DFT results

## Zn<sub>3</sub>Te<sub>2</sub>Se [Cc, monoclinic]
HSE06 hybrid DFT results
theoretical E<sub>g</sub> (direct): 2.22 eV

## Co10Ge3O16 [R-3m]
HSE06 hybrid DFT results
theoretical E<sub>g</sub> (direct): 3.36 eV
theoretical E<sub>gap</sub> with SO coupling: 3.36 eV
volumetric mass density: 5.97 g/cm^3
E<sub>compound</sub> − E<sub>competing</sub> phases: 0 meV per atom

## Ca<sub>2</sub>Ga<sub>2</sub>O<sub>2</sub>Se<sub>3</sub> [Pbcn, orthorhombic]
HSE06 hybrid DFT results
theoretical E<sub>g</sub> (direct): 2.89 eV
theoretical E<sub>gap</sub> with SO coupling: 2.84 eV
volumetric mass density: 3.67 g/cm^3
E<sub>compound</sub> − E<sub>competing</sub> phases: 144 meV per atom

## MgAlSiN<sub>3</sub> [Cc, monoclinic]
HSE06 hybrid DFT results
theoretical E<sub>g</sub> (direct): 5.20 eV

## Rb<sub>2</sub>CdGeSe<sub>4</sub> [Fddd, orthorhombic]
HSE06 hybrid DFT results
theoretical E<sub>g</sub> (direct): 3.07 eV
theoretical E<sub>gap</sub> with SO coupling: 2.95 eV

## PdAsSe [Pbcn]
HSE06+D3 results
theoretical E<sub>g</sub> (direct): 1.23 eV
theoretical E<sub>gap</sub> with SO coupling: 1.11 eV
volumetric mass density: 7.15 g/cm^3
E<sub>compound</sub> − E<sub>competing</sub> phases: 17 meV per atom
measured: PdAsSe (kalungaite, Pa-3): density 7.59 g/cm³ (calculated from X-ray cell, natural mineral)

## MgTeO<sub>4</sub> [Cmcm, orthorhombic]
HSE06 hybrid DFT results
theoretical E<sub>g</sub> (direct): 3.60 eV

## ZnSnAsP [I2<sub>1</sub>2<sub>1</sub>2<sub>1</sub>, orthorhombic]
r2SCAN meta-GGA results
theoretical E<sub>g</sub> (direct): 0.76 eV

## Rb2Zn3GeP4 [C222]
HSE06 hybrid DFT results
theoretical E<sub>g</sub> (direct): 0.81 eV
theoretical E<sub>gap</sub> with SO coupling: 0.79 eV

## ZrSe3 [P21/m]
rev-vdW-DF2 results
theoretical E<sub>g</sub> (direct): 0.45 eV
theoretical E<sub>gap</sub> with SO coupling: 0.00 eV
measured: optical gap 1.2 eV (ZrSe3 type, optical absorption)

## Bi2SnSe4 [R-3m]
HSE06 hybrid DFT results
theoretical E<sub>g</sub> (direct): 0.57 eV

## Ca<sub>2</sub>CeO<sub>4</sub> [Pbam, orthorhombic]
HSE06 hybrid DFT results
theoretical E<sub>g</sub> (direct): 4.28 eV
theoretical E<sub>gap</sub> with SO coupling: 4.10 eV
volumetric mass density: 4.67 g/cm^3
E<sub>compound</sub> − E<sub>competing</sub> phases: 27 meV per atom

## Al<sub>3</sub>BC [P6<sub>3</sub>/mmc, hexagonal]
HSE06 hybrid DFT results
theoretical E<sub>g</sub> (direct): 2.34 eV

## K<sub>4</sub>GeSe<sub>4</sub> [P-42<sub>1</sub>c, tetragonal]
HSE06 hybrid DFT results
theoretical E<sub>g</sub> (direct): 2.96 eV
theoretical E<sub>gap</sub> with SO coupling: 2.88 eV
measured: K4GeSe4 (cubic): band gap 2.46 eV

## vacancy-ordered double perovskite Cs2HfBr6 [Fm-3m]
HSE06 hybrid DFT results
theoretical E<sub>g</sub> (direct): 4.47 eV
theoretical E<sub>gap</sub> with SO coupling: 4.31 eV

## Ag<sub>2</sub>HgSiTe<sub>2</sub>Se<sub>2</sub> [C2, monoclinic]
r2SCAN+rVV10 results
theoretical E<sub>g</sub> (direct): 0.58 eV

## HgZn<sub>4</sub>Se<sub>5</sub> [R3m, rhombohedral]
HSE06+D3 results
theoretical E<sub>g</sub> (direct): 1.33 eV
theoretical E<sub>gap</sub> with SO coupling: 1.20 eV
volumetric mass density: 6.11 g/cm^3
E<sub>compound</sub> − E<sub>competing</sub> phases: 18 meV per atom

## Sc<sub>11</sub>Nb<sub>3</sub>O<sub>24</sub> [P1, triclinic]
HSE06 hybrid DFT results
theoretical E<sub>g</sub> (direct): 4.84 eV
theoretical E<sub>gap</sub> with SO coupling: 4.79 eV

## CuGePS [Pca21]
HSE06 hybrid DFT results
theoretical E<sub>g</sub> (direct): 1.57 eV
theoretical E<sub>gap</sub> with SO coupling: 1.27 eV

## CuMg<sub>2</sub>GaS<sub>4</sub> [Pmn2<sub>1</sub>, orthorhombic]
HSE06 hybrid DFT results
theoretical E<sub>g</sub> (direct): 3.08 eV

## Cu<sub>2</sub>GaAlS<sub>4</sub> [I-4, tetragonal]
HSE06 hybrid DFT results
theoretical E<sub>g</sub> (direct): 2.61 eV
theoretical E<sub>gap</sub> with SO coupling: 2.60 eV
volumetric mass density: 3.88 g/cm^3
E<sub>compound</sub> − E<sub>competing</sub> phases: 1 meV per atom

## Lu<sub>2</sub>CSe [R-3m, rhombohedral]
HSE06 hybrid DFT results
theoretical E<sub>g</sub> (direct): 0.95 eV
theoretical E<sub>gap</sub> with SO coupling: 0.07 eV

## Mg3IrO6 [R-3]
r2SCANh results
theoretical E<sub>g</sub> (direct): 1.72 eV
volumetric mass density: 5.59 g/cm^3
E<sub>compound</sub> − E<sub>competing</sub> phases: 31 meV per atom

## beta-tantalum oxynitride [P2<sub>1</sub>/c, monoclinic]
HSE06 hybrid DFT results
theoretical E<sub>g</sub> (direct): 3.40 eV
theoretical E<sub>gap</sub> with SO coupling: 3.16 eV
volumetric mass density: 11.01 g/cm^3
E<sub>compound</sub> − E<sub>competing</sub> phases: -38 meV per atom
measured: smallest direct gap 2.67 eV (powder, optical), band gap 2.4 eV (powder, metal-loaded photocatalyst)

## AcBi3S6 [P21/m]
HSE06 hybrid DFT results
theoretical E<sub>g</sub> (direct): 1.91 eV
theoretical E<sub>gap</sub> with SO coupling: 1.49 eV

## PrHf<sub>2</sub>F<sub>11</sub> [Ibam, orthorhombic]
r2SCAN meta-GGA results
remark: 4f levels left out
theoretical E<sub>g</sub> (direct): 7.43 eV

## BaTa<sub>4</sub>O<sub>11</sub> [P6<sub>3</sub>22, hexagonal]
HSE06 hybrid DFT results
theoretical E<sub>g</sub> (direct): 5.13 eV
theoretical E<sub>gap</sub> with SO coupling: 4.79 eV

## LaHfSbO6 [P312]
HSE06 hybrid DFT results
theoretical E<sub>g</sub> (direct): 5.23 eV

## NaAg<sub>2</sub>SbS<sub>4</sub> [P3<sub>2</sub>21, trigonal]
r2SCAN+rVV10 results
theoretical E<sub>g</sub> (direct): 1.29 eV

## lanthanum stannate pyrochlore
HSE06 hybrid DFT results
theoretical E<sub>g</sub> (direct): 4.39 eV
theoretical E<sub>gap</sub> with SO coupling: 4.37 eV
measured: optical gap 3.93 eV (cubic, hydrothermal powder, 13 nm crystallites, from absorption edge, UV-vis diffuse reflectance), band gap 4.3 eV (pyrochlore)

## HfGe<sub>2</sub>O<sub>6</sub> [Pbcn, orthorhombic]
HSE06 hybrid DFT results
theoretical E<sub>g</sub> (direct): 5.01 eV
theoretical E<sub>gap</sub> with SO coupling: 5.01 eV
volumetric mass density: 7.88 g/cm^3
E<sub>compound</sub> − E<sub>competing</sub> phases: 38 meV per atom

## K<sub>2</sub>NiAs<sub>2</sub> [Cmcm, orthorhombic]
HSE06 hybrid DFT results
theoretical E<sub>g</sub> (direct): 1.40 eV
theoretical E<sub>gap</sub> with SO coupling: 1.40 eV